Calculations on ClLiO2 (Cmcm) with DFT-PBEsol yield a static k value of 5.2.
With LAK, we obtain for Cd2MgSeTe2 (C2) (remark: doubtful: it includes the strain energy of another functional's geometry) a formation energy per atom of -0.63 eV/atom.
With HISS, we obtain for MgCdSi2P4 (I-4) (+2.4% biaxial strain in the (001) plane) a calculated Eg (direct) of 2.156 eV, a total energy per atom referenced to zero strain of 7.594 meV/atom and an average of the two in-plane principal stresses (tension taken as positive) of 2.381 GPa.
With rSCAN, we obtain for N2ScY (Pmmn) a hole effective mass (harmonic mean over directions) of 0.368 m_0.
Calculations on AlInSn2 (P4/mmm) with WC yield an electronic DOS in a window of about ±0.2 eV centered on the Fermi energy of 0.456 states/eV per atom.
In experiments on unstrained VPt (P4/mmm), the volume is 14.08 Å³/atom (diffraction). With DFT-HSE06, we obtain for B19 VPt (Pmma) (+4.5% uniaxial strain along [001]) a mean atomic volume of 14.1 Å³ per atom.
Calculations on Fr2I5MoO (I4mm) with r2SCANh (remark: not the ground state) yield a net spin moment of 0.11 μ_B/atom.
With optB88-vdW, we obtain for Sn2GeSi (Pmm2) (at 2 GPa) a calculated band-gap energy of 0.00 eV.
With r2SCAN+D3(BJ)-ATM, we obtain for BaBiO6P (P312) an electron effective mass m* of 0.51 m_0.
Calculations on RuAsO4 (I41md) with MS-B86bl yield a mean atomic volume of 10.5 Å³ per atom.
With DFT-PBEsol, we obtain for Cd2Hg3S3Se2 (Imm2) a lowest ω_opt(Γ) (< 0 if imaginary) of 22.01 cm⁻¹.
Measurements on unstrained Ni3N (P6322) find a = 4.63, c = 4.31 Å. Measurements on unstrained Ni3N (hexagonal, P6322) find a density of 7.66 g/cm³. With DFT-r2SCAN, we obtain for hexagonal nickel nitride (under biaxial strain of +2.4% in the (10-10) plane) a lattice constant c of 4.342 Å, a density of 8.035 g/cm^3, a mean nearest-neighbour distance of 1.867 Å, a minimum first-shell distance around Ni of 1.866 Å, a longest Ni–X distance (X = first-shell neighbor) of 1.890 Å and a perpendicular strain ε⊥ along the (10-10) normal of -2.425 %.
With DFT-r2SCAN, we obtain for PbTe2Zn (P3m1) (remark: doubtful: it includes the strain energy of another functional's geometry) a formation energy per atom of -0.35 eV/atom.
With DFT-HSE06, we obtain for Ca2SSe2Sr (Immm) (under biaxial strain of -3.6% in the (001) plane) a calculated Eg (direct) of 3.358 eV, a total energy per atom referenced to zero strain of 24.61 meV/atom and an average of the two in-plane principal stresses (tension taken as positive) of -4.334 GPa.
With DFT-PBEsol, we obtain for LiO (P-62m) (+3% uniaxial strain along [1-100], other dimensions held) a total energy per atom referenced to zero strain of 3.082 meV/atom and a uniaxial stress σ (positive in tension) of 4.787 GPa.
With r2SCAN+D3(BJ), we obtain for BrCl5Hg4I2 (Fmm2) a maximum phonon frequency at Γ (simulation cell) of 257.0 cm⁻¹.
With HSE06+D3(BJ), we obtain for Ga2SeS (R3m) (+2% biaxial strain in the (0001) plane) a calculated band-gap energy of 1.75 eV.
Calculations on GaLi2Rh (P4/mmm) with DFT-r2SCAN yield an electronic DOS in a window of about ±0.2 eV centered on the Fermi energy of 0.351 states/eV per atom, an average Fermi velocity of 6.021 10⁵ m/s, an orientationally averaged unscreened plasma frequency of 5.582 eV, a bare in-plane plasma frequency ωp,ab of 5.905 eV, a bare c-axis plasma frequency ωp,c of 4.872 eV and a ρ0λ averaged over transport directions of 11.25 10⁻¹⁶ Ω m².
With HISS, we obtain for Heusler Fe2SnTi (under +5.4% shear between [001] and [110]) a calculated Eg (direct) of 2.017 eV, a total energy per atom referenced to zero strain of 20.30 meV/atom and a stress in shear of 9.307 GPa.
Calculations on CdSe4Zn3 (P-43m) with DFT-HSE06 yield a mean atomic volume of 24.5 Å³ per atom.
With OFR2, we obtain for AlNiTa (P-6m2) a mean atomic volume of 14.2 Å³ per atom.
Calculations on Ga2In3P2Sb3 (C2) (under biaxial strain of +1.6% in the (010) plane) with DFT-PBEsol yield a mean atomic volume of 28.6 Å³ per atom.
Calculations on MnTe4Zn3 (P-42m) with vdW-DF2 yield a net spin moment of 0.00 μ_B/atom.
With DFT-HSE06, we obtain for CoIrNi2Si2 (P4mm) a net spin moment of 0.29 μ_B/atom.
Calculations on As3In4Sb (R3m) (under biaxial strain of -1.5% in the (0001) plane) with N12 (remark: without LO-TO splitting) yield a highest-frequency Γ mode without LO–TO splitting of 217 cm⁻¹.
Calculations on CdZn3Se2Te2 (R3m) (+0.75% uniaxial strain along [11-20]) with DFT-r2SCAN yield a lowest ω_opt(Γ) (< 0 if imaginary) of 28.41 cm⁻¹.
Calculations on Cu2FePd3 (P4/mmm) with DFT-HSE06 yield a mean atomic volume of 13.7 Å³ per atom.
Experimentally, Ba5P4 (Pnma) has a volume of 32.10 Å³/atom (diffraction). Calculations on Ba5P4 (Cmce) with r2SCAN+rVV10 yield a mean atomic volume of 32.3 Å³ per atom.
Calculations on RuGaGe (F-43m) with HISS (remark: without LO-TO splitting) yield a highest-frequency Γ mode without LO–TO splitting of 187 cm⁻¹.
With DFT-HSE06, we obtain for HfTaNbC3 (Imm2) (-0.5% uniaxial strain along [100]) a calculated band-gap energy of 0.00 eV.
With vdW-DF-cx, we obtain for Al4C2MnTi3Y2 (Fmmm) (remark: not the ground state; doubtful: it includes the strain energy of another functional's geometry) a formation energy per atom of -0.38 eV/atom.
Calculations on HgGa2Se2 (R-3m) with DFT-PBEsol (remark: without LO-TO splitting) yield a highest-frequency Γ mode without LO–TO splitting of 305 cm⁻¹.